{"formula": "SnPtSe4", "sg": "Imma", "xc": "r2SCAN", "average volume per atom [Å³ per atom]": 25.6}
{"formula": "C₈H₂₀AuF₆N₄P", "sg": "C2/m", "xc": "rVV10", "average volume per atom [Å³ per atom]": 9.1, "measured": "volume 9.40 Å³/atom (90 K, diffraction)"}
{"formula": "yttrium hypocarbide electride", "xc": "SevenNet-l3i5 (machine-learned potential)", "average volume per atom [Å³ per atom]": 23.1, "measured": "volume 22.71 Å³/atom (diffraction)"}
{"formula": "yttrium dodecaboride (YB₁₂)", "sg": "Fm-3m", "xc": "OFR2", "average volume per atom [Å³ per atom]": 8.1, "measured": "volume 8.11 Å³/atom (diffraction)"}
{"formula": "CaZnBiSb", "sg": "I4/mmm", "case": "+1% biaxial strain in the (100) plane", "xc": "r2SCAN", "average volume per atom [Å³ per atom]": 27.3}
{"formula": "WPd6Ga", "sg": "P4/mmm", "case": "+2% biaxial strain in the (100) plane", "xc": "MACE-MPA-0 (machine-learned potential)", "average volume per atom [Å³ per atom]": 15.4}
{"formula": "hexaindium heptasulfide (In₆S₇)", "sg": "P2₁/m", "case": "biaxially strained by -0.75% in the (001) plane", "xc": "PBEsol", "average volume per atom [Å³ per atom]": 22.4, "measured": "unstrained In6S7 (P21/m): volume 22.86 Å³/atom (diffraction)"}
{"formula": "ScGaO₃", "sg": "C2/c", "xc": "PBEsol", "average volume per atom [Å³ per atom]": 11.7}
{"formula": "Ca2ScRuO6", "sg": "C2/m", "xc": "r2SCAN", "average volume per atom [Å³ per atom]": 12.0}
{"formula": "Sr2Pd3ZnGe4", "sg": "P-4m2", "case": "+1% uniaxial strain along [001]", "xc": "HSE06", "average volume per atom [Å³ per atom]": 20.0}
{"formula": "NiRuCu3", "sg": "Imm2", "xc": "HISS", "average volume per atom [Å³ per atom]": 11.9}
{"formula": "Na₂ScInCl₆", "sg": "R3", "case": "R3 ordering, 25% unlike pairs", "xc": "SevenNet-0 (machine-learned potential)", "average volume per atom [Å³ per atom]": 27.1}
{"formula": "In₂Ga₃P₅", "sg": "Cm", "case": "uniaxial strain ε = -2.4% along [010]", "xc": "SevenNet-0+D3(BJ) (machine-learned potential)", "average volume per atom [Å³ per atom]": 21.9}
{"formula": "TbMn₄Au", "sg": "F-43m", "xc": "PET-OMat-S (machine-learned potential)", "remark": "not the ground state", "average volume per atom [Å³ per atom]": 15.2}
{"formula": "RbBe₄P₃", "sg": "R-3m", "xc": "r2SCAN", "average volume per atom [Å³ per atom]": 16.2}
{"formula": "BaSrHgGe", "sg": "P4/nmm", "xc": "r2SCAN", "average volume per atom [Å³ per atom]": 32.2}
{"formula": "HfZrV₆Ge₄", "sg": "Amm2", "xc": "PET-OMat-S (machine-learned potential)", "average volume per atom [Å³ per atom]": 15.6}
{"formula": "Ti₆O", "sg": "P-31m", "xc": "PET-OMat-S (machine-learned potential)", "average volume per atom [Å³ per atom]": 15.4, "measured": "volume 15.43 Å³/atom (diffraction)"}
{"formula": "La₂PdAuAg₄", "sg": "P1", "case": "P1 ordering, 67% unlike pairs", "xc": "r2SCAN", "average volume per atom [Å³ per atom]": 21.5}
{"formula": "Re3Si", "sg": "Pm-3n", "xc": "MACE-MPA-0 (machine-learned potential)", "average volume per atom [Å³ per atom]": 14.2}
{"formula": "Hf₂OBr₅", "sg": "I4/mmm", "xc": "r2SCAN", "average volume per atom [Å³ per atom]": 31.8}
{"formula": "PbSn₂Mg₂Te₅", "sg": "I4mm", "case": "uniaxial strain ε = +1% along [110]", "xc": "LDA", "average volume per atom [Å³ per atom]": 29.6}
{"formula": "Zr3Ir2RhAl3", "sg": "P-62m", "xc": "HSE06", "average volume per atom [Å³ per atom]": 17.1}
{"formula": "Cd₅SeTe₄", "sg": "I-4", "xc": "PET-MAD-S 1.6+D3(BJ) (machine-learned potential)", "average volume per atom [Å³ per atom]": 33.2}
{"formula": "Mg₃Cd₃Se₄Te₂", "sg": "P3m1", "xc": "r²SCANh", "average volume per atom [Å³ per atom]": 29.6}
{"formula": "CrFe₂Al", "sg": "F-43m", "xc": "r2SCAN", "average volume per atom [Å³ per atom]": 12.7}
{"formula": "MoRu₅", "sg": "Cmmm", "case": "biaxially strained by -2% in the (001) plane", "xc": "PET-OMat-S (machine-learned potential)", "average volume per atom [Å³ per atom]": 13.9}
{"formula": "C₁₈H₁₄N₂S₄", "sg": "P2₁/c", "case": "biaxially strained by +1% in the (100) plane", "xc": "HSE06+D3(BJ)", "average volume per atom [Å³ per atom]": 11.2, "measured": "unstrained C18H14N2S4 (P21/c): volume 11.28 Å³/atom (295 K, diffraction)"}
{"formula": "Ag₂HgGeSeTe₃", "sg": "Aem2", "case": "Cm ordering, 42% unlike pairs", "xc": "PBEsol", "average volume per atom [Å³ per atom]": 29.8}
{"formula": "InSnS", "sg": "R-3m", "xc": "optPBE-vdW", "average volume per atom [Å³ per atom]": 31.1}
{"formula": "thortveitite-type scandium digermanate", "xc": "SevenNet-0 (machine-learned potential)", "average volume per atom [Å³ per atom]": 12.9}
{"formula": "C₅H₅NTe₃", "sg": "P-1", "xc": "rVV10", "average volume per atom [Å³ per atom]": 15.1}